DFT results

When tetragonal RbCrCl₂ in P4/mmm is calculated with DFT (r2SCAN), the volume is 33.1 Å³/atom.

We ran r²SCAN+U on monoclinic CaMn₃O₆ in C2/c and found that its volume is 11.0 Å³/atom. When CaMn3O6 (P21/c) is measured, the volume is 10.85 Å³/atom (diffraction).

We ran DFT (r2SCAN) on cubic Cs₂NaFeF₆ in Fm3̄m and found that its volume is 16.6 Å³/atom. In experiments on it, the volume is 16.68 Å³/atom (diffraction).

When rhombohedral CsLaSe₂ in R3̄m is calculated with r²SCAN+rVV10, the volume is 35.7 Å³/atom.